Simulation summary

Calculations on HfRu2Si2 (space group I4/mmm, #139) with DFT (PBEsol) yield an average DOS within approximately ±0.2 eV of the Fermi level of 0.364 states/eV per atom, an arithmetic mean of the Voigt and Reuss shear moduli of 83.45 GPa, a Hill-averaged Young's modulus of 221.1 GPa, an elastic stiffness constant C11 of 312.9 GPa, an elastic stiffness constant C12 of 166.8 GPa and an elastic stiffness constant C13 of 148.5 GPa. Calculations on ZrTiAu (space group I4mm) with DFT (LDA) yield an average DOS within approximately ±0.2 eV of the Fermi level of 0.658 states/eV per atom, a Fermi velocity averaged over the Fermi surface of 3.217 10⁵ m/s, an arithmetic mean of the Voigt and Reuss shear moduli of 55.15 GPa, a Hill-averaged Young's modulus of 147.8 GPa, an elastic stiffness constant C11 of 222.1 GPa and an elastic stiffness constant C12 of 101.2 GPa. With hybrid DFT (HSE06), we obtain for Ti2V (space group P-3m1, #164) an average DOS within approximately ±0.2 eV of the Fermi level of 1.335 states/eV per atom and a Fermi velocity averaged over the Fermi surface of 2.590 10⁵ m/s. With hybrid DFT (HSE06), we obtain for inverse Heusler Mn2FeAl (space group F-43m, #216) (with the lattice vectors of Mn2FeGa) (remark: doubtful) a minimum optical phonon frequency ω_min at the Γ point (imaginary modes negative) of 155.6 cm⁻¹. Calculations on ordered In0.5Al0.5P (space group R3m, #160) (+1% biaxial strain parallel to (11-20)) with M11 yield a calculated band gap of 6.7 eV. Measurements on In0.5Al0.5P (zincblende random alloy, F-43m) find a smallest direct gap of 2.6 eV (film, low-temperature optical absorption). With B3LYP, we obtain for LiAgTa2O6 (space group R3, #146) an atomic volume of 12 Å³ per atom. Calculations on ordered Ti0.5Zr0.5VSi (space group I4mm, #107) with hybrid DFT (HSE06) yield a formation energy of -0.8 eV atom⁻¹. Calculations on MgZnCuInS4 (space group I-4, #82) with DFT (r2SCAN) yield a calculated direct band gap of 1.390 eV. With hybrid DFT (HSE06), we obtain for Pt2Mo-type VNi2 (space group Immm) (+2% uniaxial strain along [001]) (remark: without LO-TO splitting) a highest-frequency Γ mode without LO–TO splitting of 280 cm⁻¹. With DFT (PBEsol), we obtain for T′-La4Ni3O8 (remark: doubtful) a formation energy of -2.5 eV atom⁻¹. With HISS, we obtain for CsNa2LaCl6 (space group R3, #146) a calculated direct band gap of 7.254 eV, an arithmetic mean of the Voigt and Reuss shear moduli of 6.07 GPa, a Hill-averaged Young's modulus of 15.94 GPa, an elastic stiffness constant C11 of 23.35 GPa, an elastic stiffness constant C12 of 12.10 GPa and an elastic stiffness constant C13 of 9.25 GPa. With SOGGA11, we obtain for In4GaBP6 (space group C222) (remark: doubtful: it includes the strain energy of another functional's geometry) a formation energy of -0.1 eV atom⁻¹. Calculations on HfNb2C3 (space group P-3m1, #164) with DFT (r2SCAN) yield a product of resistivity and electron mean free path along the c direction of 15.10 10⁻¹⁶ Ω m². With hybrid DFT (HSE06), we obtain for CaCu2O4 (space group I4_1/a, #88) (with the lattice vectors of SrCu2O4) a calculated direct band gap of 2.074 eV. Calculations on ordered Zn0.5Hg0.5Se0.5S0.25Te0.25 (space group Pm, #6) with PBE0 yield a calculated band gap of 1.3 eV. With hybrid DFT (HSE06), we obtain for LaBiO2Br2 (space group P4mm, #99) a formation energy of -2.2 eV atom⁻¹. Calculations on NaInSeTe (space group I2_12_12_1, #24) with hybrid DFT (HSE06) yield a calculated band gap of 2.2 eV. Calculations on SNF (space group P-42_1c, #114) with HSE06+D3(BJ) yield a calculated direct band gap of 5.233 eV. With Stillinger-Weber (force field), we obtain for ordered HgS0.25Se0.5Te0.25 (space group P3m1, #156) (remark: without LO-TO splitting) a highest-frequency Γ mode without LO–TO splitting of 330 cm⁻¹. Calculations on RhAlCl6 (space group C2, #5) with SevenNet-0+D3(BJ) (machine-learned potential) yield an arithmetic mean of the Voigt and Reuss shear moduli of 10.13 GPa, a Hill-averaged Young's modulus of 25.45 GPa and a Poisson's ratio (Hill) of 0.256. With DFT (r2SCAN), we obtain for Pt2Cu (space group I4/mmm, #139) (remark: without LO-TO splitting) a highest-frequency Γ mode without LO–TO splitting of 228 cm⁻¹. With DFT (PBEsol), we obtain for Zr2MoAu (space group P4/mmm, #123) an elastic stiffness constant C13 of 121.6 GPa, an elastic stiffness constant C33 of 190.8 GPa, an elastic stiffness constant C44 of 36.52 GPa, a Poisson's ratio (Hill) of 0.381, a polycrystalline P-wave velocity of 4.435 km s⁻¹ and a transverse elastic wave velocity in the polycrystal of 1.948 km s⁻¹. Calculations on In6AsP2Sb3 (space group C2/m, #12) with HISS yield a calculated band gap of 0.0 eV. Calculations on RbCdIrBr4Cl2 (space group C2, #5) (under biaxial strain of +3.6% in the (100) plane, other dimensions fixed) with DFT (r2SCAN) yield a minimum optical phonon frequency ω_min at the Γ point (imaginary modes negative) of 36.42 cm⁻¹, an ε∞ (isotropic average) of 3.135 and a mean long-wavelength refractive index of 1.771.